{"formula": "MnFe3", "sg": "Pmma", "case": "+3% uniaxial strain along [100]", "xc": "r²SCAN", "volume [Å³ per atom]": 12.6}
{"formula": "AlB4N5", "sg": "I-4", "xc": "PBE0", "volume [Å³ per atom]": 6.6}
{"formula": "AgSbS", "sg": "Pnma", "xc": "r²SCAN", "volume [Å³ per atom]": 27.1}
{"formula": "Fe5Ga", "sg": "C2/m", "case": "no spin", "xc": "PBEsol", "volume [Å³ per atom]": 10.6}
{"formula": "BaTl2O4", "sg": "Cmcm", "case": "+1% uniaxial strain along [001]", "xc": "r²SCAN", "volume [Å³ per atom]": 15.8}
{"formula": "Cr3C2", "sg": "Cmcm", "case": "-1.2% uniaxial strain along [010]", "xc": "HSE06", "volume [Å³ per atom]": 8.5, "experiment": "unstrained Cr3C2 (Pnma): volume = 8.98 Å³/atom (diffraction)"}
{"formula": "ZnMoH6", "sg": "R-3m", "xc": "PBEsol", "volume [Å³ per atom]": 6.1}
{"formula": "Ba3ZrTi2O9", "sg": "Pmm2", "xc": "PET-OMat-S+D3(BJ) (machine-learned potential)", "volume [Å³ per atom]": 13.8}
{"formula": "C", "sg": "I4/mmm", "xc": "rVV10", "volume [Å³ per atom]": 7.4, "experiment": "C (Fd-3m): volume = 5.67 Å³/atom (diffraction)"}
{"formula": "InAlSe3", "sg": "Cmc21", "xc": "HSE06+D3", "volume [Å³ per atom]": 25.9}
{"formula": "MnSn2", "sg": "I4/mcm", "case": "spins parallel", "xc": "AM05", "volume [Å³ per atom]": 18.6, "experiment": "MnSn2 (I4/mcm): volume = 19.94 Å³/atom (157 K, diffraction)"}
{"formula": "CuBiTe", "sg": "C2/c", "xc": "LDA", "volume [Å³ per atom]": 24.1}